Calculated properties

trigonal SSeW (space group P3m1) by PBE+D3(BJ) => calculated band gap 0.8 eV [lab value: SSeW (P3m1): optical gap = 1.9 eV (film, 1 layer, 0 K, photoluminescence)]
triclinic Na4O5Te (space group P-1), (100) plane strained biaxially by -1.2% by DFT-PBE (remark: doubtful) => hole mass (harmonic mean over directions) 7.369 m_e
epsilon-gallium selenide by GW (G0W0@PBEsol) => calculated smallest direct gap 1.590 eV [lab value: smallest direct gap = 2.13 eV (10 K, quoted from Cingolani 1988)]
Y2Sc3Al2N7 (space group R3m) by PW91 (remark: doubtful: it includes the strain energy of another functional's geometry) => energy of formation -1.8 eV per atom
hexagonal palladium ruthenium silicide PdRuSi (space group P-62m) by DFT-PBEsol => energy of formation -0.4 eV per atom
tetragonal lead calcium titanium oxide PbCaTi2O6 (space group P4/mmm) by DFT (LDA) => shear modulus (Hill average) 109.8 GPa, Young's modulus (Hill average) 279.5 GPa, elastic constant C11 371.5 GPa, elastic constant C12 124.2 GPa, elastic constant C13 121.2 GPa
PtCo3Si4 (space group Amm2), +2.25% shear strain between [100] and [001] by DFT-PBEsol => net moment 0.2 μB per atom
In6PNAs2Sb2 (space group Cm) by DFT-PBEsol => volume 27 Å³ per atom
monoclinic O6Si2Ti (space group C2), biaxially strained by +1% in the (100) plane, cell otherwise fixed by DFT-PBEsol (remark: doubtful) => mean electron mass 5.00 electron masses
cubic AlLaO6SnTi (space group F-43m) by DFT-PBE => mean electron mass 1.14 electron masses
Cu2Co3Ni3 (space group R-3m), at 20 GPa by DFT-PBE => change in volume -8.620 %
monoclinic TiNb5 intermetallic (space group P2/m) by DFT-PBEsol => density of states within about 0.2 eV of the Fermi level 1.452 states/eV per atom
trigonal ordered MgSe0.25Te0.75 (space group P3m1), (0001) plane strained biaxially by -0.5% by HSE06@PBE => calculated band gap 2.7 eV
cubic CoFe intermetallic (space group Pm-3m), under 6 GPa pressure by CHGNet 0.3.0 (machine-learned potential) => volume 11 Å³ per atom [lab value: CoFe (Pm-3m) at ambient pressure: volume = 11.66 Å³/atom (diffraction)]
tetragonal barium zirconium lead oxide Ba2ZrPbO6 (space group P4/mmm) by HSE06@PBE => calculated smallest direct gap 3.100 eV
zincblende gallium nitride by DFT-r2SCAN => shear modulus (Hill average) 113.6 GPa, Young's modulus (Hill average) 286.3 GPa, elastic constant C11 286.1 GPa, elastic constant C12 155.6 GPa, elastic constant C44 164.6 GPa [lab value: C11 = 285 GPa (4.7 K, picosecond acoustics); GaN (F-43m): Young's modulus = 293 GPa (film, Berkovich nanoindentation), C12 = 149 GPa (film, 515 nm, 295 K, surface Brillouin scattering), C44 = 157.7 GPa (film, 515 nm, 295 K, surface Brillouin scattering); GaN (P63mc): shear modulus = 118 GPa]
RuIrNiCu (space group Pmm2), -1% uniaxial strain along [100] by DFT-PBE (remark: doubtful) => mean transverse strain 0.281 %
4H-Ag (space group P63/mmc), -0.75% uniaxial strain along [1-100] by MACE-MPA-0 (machine-learned potential) => lowest optical phonon at the zone centre (negative if imaginary) 44.63 cm⁻¹
trigonal ordered W0.5Mo0.5Se2 (space group P-3m1), uniaxially strained by -0.5% along [11-20] by GFN1-xTB (tight binding) => calculated band gap 1.0 eV [lab value: W0.5Mo0.5Se2 (monolayer, P63/mmc): optical gap = 1.65 eV (monolayer, 12 K, photoluminescence)]
trigonal magnesium cadmium zinc oxide MgCdZn2O4 (space group P3m1) by MACE-MPA-0 (machine-learned potential) => energy of formation -1.7 eV per atom
L10-ordered GaMn, under 9 GPa pressure by DFT-r2SCAN => lowest optical phonon at the zone centre (negative if imaginary) 210.1 cm⁻¹
triclinic HgO14P4V2 (space group P-1) by DFT-PBE => calculated band gap 0.0 eV
trigonal C5Pb2Si3 (space group P3m1) by PET-OMat-S (machine-learned potential) (remark: without LO-TO splitting) => top optical phonon 838 cm⁻¹
rhombohedral titanium cobalt ruthenium silicide TiCoRu3Si10 (space group R3m), in the TiCoNi3Si10 lattice by AM05 => density of states within about 0.4 eV of the Fermi level 0.451 states/eV per atom
monoclinic P4Si2Sr3 (space group C2/c) by DFT-PBEsol => energy of formation -0.9 eV per atom
Hf3PtS8 (space group R-3m) by RPBE (remark: doubtful: it includes the strain energy of another functional's geometry) => energy of formation -1.1 eV per atom
orthorhombic Ta2NbW3 intermetallic (space group Cmmm), (001) plane strained biaxially by +2% by PET-OMAD-S (machine-learned potential) => energy relative to the unstrained cell 10.34 meV/atom, mean in-plane stress, positive in tension 4.963 GPa
tetragonal Ca2LaLiO12Ti4 (space group I4/mmm) by DFT (LDA) => lowest optical phonon at the zone centre (negative if imaginary) -198.8 cm⁻¹
orthorhombic CHf2Si (space group Pmmn) by DFT-PBE => volume 16 Å³ per atom
Ga2AlP3 (space group I-4m2) by DFT-r2SCAN => calculated smallest direct gap 2.077 eV
cubic lead yttrium niobium oxide Pb2YNbO6 (space group Fm-3m) by DFT-PBEsol => mean electronic relative permittivity 7.068, long-wavelength refractive index (mean over directions) 2.659, birefringence (extraordinary less ordinary index) 0.000
TlI-type silver chloride (space group Cmcm) by DFT-r2SCAN => energy of formation -0.6 eV per atom [lab value: AgCl (cubic, Fm-3m): formation enthalpy = -127 kJ/mol, or -0.6581 eV/atom (298 K)]